Computed values

compound & space group & case & theory & remark & result & observed \\
\hline
rock-salt MgSe & Fm-3m & at 1.5 GPa & DFT (PBEsol) & - & Voigt–Reuss–Hill shear modulus 47.15 GPa; Hill Young's modulus E$_H$ 115.8 GPa; C11 140.9 GPa; C12 36.30 GPa; C44 44.00 GPa & - \\
BeHgS2 & R3m & +1.2% uniaxial strain along [0001] & LAK & - & m$_e$* 0.19 m₀ & - \\
GaBNP & P3m1 & +3% biaxial strain in the (0001) plane & DFT (PBE) & - & directional harmonic mean hole mass ⟨1/m$_h$*⟩⁻¹ 0.379 m₀ & - \\
zinc-blende AlAs & F-43m & - & DFT (PBEsol) & - & atomic volume 23 A^3/atom & volume = 22.67 Å³/atom (diffraction) \\
half-Heusler LuPdSb & - & - & DFT (PBEsol) & - & min. optical phonon freq. at Γ (imag. as negative) 142.3 cm-1; mean phonon thermal conductivity κ$_{ph}$ at a temperature of 300 K 8.765 W/mK; mean phonon thermal conductivity κ$_{ph}$ at room temperature, excluding phonon-isotope scattering 8.883 W/mK & - \\
L12 TiRh$_3$ & - & - & PW91 & - & density of states N(E) averaged over approximately E$_F$ ± 0.2 eV 0.922 states/eV per atom; mean carrier speed at the Fermi energy 4.030 10⁵ m/s & - \\
BAlPSb & P3m1 & - & PET-OMAD-S (machine-learned potential) & - & Voigt–Reuss–Hill shear modulus 48.80 GPa; Hill Young's modulus E$_H$ 123.4 GPa; C11 161.8 GPa; C12 58.30 GPa; C13 31.48 GPa; C33 220.4 GPa & - \\
HfSiC$_2$ & P3m1, trigonal & - & DFT (PBEsol) & - & mean long-wavelength refractive index 3.461 & - \\
WMoN & R3m, rhombohedral & - & r2SCAN meta-GGA & - & density of states N(E) averaged over approximately E$_F$ ± 0.2 eV 0.524 states/eV per atom; mean carrier speed at the Fermi energy 3.998 10⁵ m/s; Drude plasma energy ħω_p averaged over directions 4.544 eV; ab-plane unscreened plasma frequency 4.874 eV; intraband plasma energy for polarisation parallel to the c axis 3.797 eV; ⟨ρλ⟩ (orientational average) 11.11 10⁻¹⁶ Ω m² & - \\
gray tin (Sn) & - & -1.2% equibiaxial strain in (111) & WC+SOC & - & density of states N(E) averaged over approximately E$_F$ ± 0.2 eV 0.077 states/eV per atom & - \\
1T-LiTiS$_2$ & - & -0.8% equibiaxial strain in (11$\bar{2}$0) & DFT (PBEsol) & - & density of states N(E) averaged over approximately E$_F$ ± 0.2 eV 0.480 states/eV per atom; mean carrier speed at the Fermi energy 3.956 10⁵ m/s; Drude plasma energy ħω_p averaged over directions 3.937 eV; ⟨ρλ⟩ (orientational average) 14.04 10⁻¹⁶ Ω m²; elastic strain energy 0.964 meV atom⁻¹; mean biaxial stress (tension positive) -1.299 GPa & - \\
hexagonal TaB$_2$ & - & - & PET-OMAD-S (machine-learned potential) & without LO-TO splitting & highest Γ-point phonon frequency 777 cm-1 & - \\
MgZnO2 & P-4m2 & -2% biaxial strain in the (100) plane & rigid-ion Morse (force field) & - & atomic volume 12 A^3/atom & - \\
RhCuAl2 & Fm-3m & - & DFT (PBE) & - & density of states N(E) averaged over approximately E$_F$ ± 0.2 eV 0.352 states/eV per atom; mean carrier speed at the Fermi energy 8.455 10⁵ m/s & - \\
hexagonal La$_2$O$_3$ & - & uniaxial strain ∥ [0001]: -3.6%, transverse dimensions constant & PBE0@PBE & - & calculated energy gap 6.3 eV & unstrained La2O3 (P-3m1): band gap = 5.4 eV (single crystal, optical absorption edge) \\
layered LiRhO$_2$ & - & uniaxial strain ∥ [11$\bar{2}$0]: +1.6%, transverse dimensions constant & r2SCAN meta-GGA & - & calculated energy gap 1.8 eV & - \\
AlB2-type YB$_2$ & P6/mmm, hexagonal & at 4 gigapascals & r2SCAN meta-GGA & - & density of states N(E) averaged over approximately E$_F$ ± 0.2 eV 0.282 states/eV per atom; mean carrier speed at the Fermi energy 6.556 10⁵ m/s & - \\
chalcopyrite LiGaSe$_2$ & - & - & PET-OMAD-S (machine-learned potential) & - & atomic volume 23 A^3/atom & LiGaSe2 (Pna21): volume = 22.98 Å³/atom (diffraction) \\
hcp Re & P63/mmc & at 6 GPa & DFT (PBEsol) & - & unit-cell parameter a 2.737 angstrom; lattice constant c 4.423 angstrom; ρ 21.55 g/cm3; ⟨d$_{NN}$⟩ 2.718 angstrom; min. Re–1NN distance 2.718 angstrom; maximum distance from Re to its first-shell neighbors 2.737 angstrom & Re (hexagonal, P63/mmc) at ambient pressure: a = 2.76 Å, density = 21 g/cm³ (293.15 K) \\
InBPSb & R3m, rhombohedral & +1.5% equibiaxial strain in (0001) & r2SCAN+rVV10 & - & atomic volume 22 A^3/atom & - \\
ordered In$_{0.75}$Ga$_{0.25}$Sb & P$\bar{4}$3m, cubic & - & DFT-LDA & - & ΔH$_f$ -0.1 eV per atom & - \\
MoP & P$\bar{6}$m2, hexagonal & uniaxial strain ∥ [11$\bar{2}$0]: -1.5% & r2SCAN meta-GGA & - & calculated energy gap 0.0 eV & unstrained MoP (P-6m2): band gap = 0 eV (a metal, no gap) \\
L12 PtCu$_3$ & - & uniaxial strain ∥ [001]: +1.2% & DFT (PBEsol) & without LO-TO splitting & highest Γ-point phonon frequency 240 cm-1 & - \\
TaNbSi & P3m1, trigonal & - & r2SCAN meta-GGA & - & bulk elastic modulus 165 GPa & - \\